KBOF2 (P21/c): theory against experiment

Volume: calculated: r²SCAN 13.21 Å³/atom; r2SCAN+rVV10 12.83 Å³/atom | expt.: 13.36 Å³/atom (296 K, diffraction)